RuPtCoAl3 (P4mm, no. 99) / BLYP / total magnetic moment per atom: 0.0 μB per atom
FePt2Co (Pmmm, no. 47) / hybrid DFT (HSE06) (remark: without LO-TO splitting) / highest phonon wavenumber at q = 0 (without LO–TO splitting): 235 1/cm
Mg4PtRh (Cmmm, no. 65) / SCAN / ΔEf: -0.7 eV per atom
MgZn5Se2Te4 (P3m1, no. 156), +1.5% strain applied along the [1-100] axis / hybrid DFT (HSE06) / theoretical Eg: 1.6 eV
Ni3Fe4 (I4/mmm, no. 139) / MEAM (force field) / lowest ω_opt(Γ) (< 0 if imaginary): 118.8 1/cm
MnAg5Al (P4/mmm, no. 123) / DFT (PBEsol) / K0: 101 GPa
Ba2PtO2F2 (I4/mmm), -3.6% biaxial strain in the (110) plane, other dimensions held / DFT (r2SCAN) (remark: doubtful) / strain energy Es: 33.90 meV atom⁻¹
Ti5Al3 (I4/mcm, no. 140), at the lattice parameters of Zr5Al3 / DFT (PBEsol) / degree of spin polarisation around EF: -4.77 % / largest atomic spin magnetic moment: 0.492 μ_B
URu3B2 (P6/mmm, no. 191) / DFT (r2SCAN) / ΔEf: -0.5 eV per atom
SrCuZnAs2 (F222, no. 22), I-4m2-ordered / DFT (PBEsol) / mean atomic volume: 20 Å^3/atom
PoCl2 (Fm-3m, no. 225) / HISS / mean atomic volume: 28 Å^3/atom; vs measured: PoCl2 (Pmmm): volume 23.77 Å³/atom (diffraction)
CsRhS2 (R-3m) / DFT (PBEsol) / volumetric mass density: 5.771 g cm⁻³ / mean nearest-neighbour distance: 2.630 angstrom / lattice parameter a: 3.734 angstrom / c: 21.44 angstrom / ⟨dNN⟩ (Cs site, 6-fold coordination): 3.311 angstrom
SrO2 (I4/mmm, no. 139) / DFT (PBEsol) / mean atomic volume: 14 Å^3/atom; vs measured: volume 13.76 Å³/atom (diffraction)
ZrMo2CrN4 (P3m1, no. 156) / DFT (r2SCAN) (remark: doubtful: two programs disagree under PBEsol) / c: 11.09 angstrom / ⟨dNN⟩ (Zr site, 6-fold coordination): 2.302 angstrom
Na2ThSb2 (P-3m1, no. 164), under +0.75% shear between [1-100] and [11-20] / HISS (remark: doubtful) / me*: 0.58 m₀
Mn8Ge (I4/mmm, no. 139), +1.6% (001) biaxial strain, out-of-plane dimension fixed / PET-OMat-S (machine-learned potential) / strain energy Es: 3.266 meV atom⁻¹ / average in-plane stress (σxx + σyy)/2 (tensile > 0): 2.490 GPa
RuNi2Cu2 (Imm2, no. 44) / DFT (PBEsol) / average DOS within approximately ±0.2 eV of the Fermi level: 1.150 states/eV per atom
Fr2TeCl6 (Fm-3m, no. 225), +0.8% (110) biaxial strain / CAM-B3LYP / theoretical Eg: 6.2 eV
Nb4Al (Fmmm), +0.75% uniaxial strain along [001] / DFT (r2SCAN) / mean atomic volume: 18 Å^3/atom
Ag7Ni2 (I4/mmm), started as Immm / SOGGA11 / total magnetic moment per atom: 0.1 μB per atom
In5Al3P4Sb4 (R3m, no. 160) / HSEsol / theoretical Eg: 0.2 eV
isoferroplatinum (FePt3), +1.6% (001) biaxial strain / MEAM (force field) (remark: not the ground state) / mean atomic volume: 14 Å^3/atom; vs measured: unstrained FePt3 (Pm-3m): volume 14.42 Å³/atom (diffraction)
CrCu3 (I4/mmm) / mBEEF (remark: not the ground state) / total magnetic moment per atom: 1.0 μB per atom
In7GaP2As6 (Pmm2) / GAM / ΔEf: -0.1 eV per atom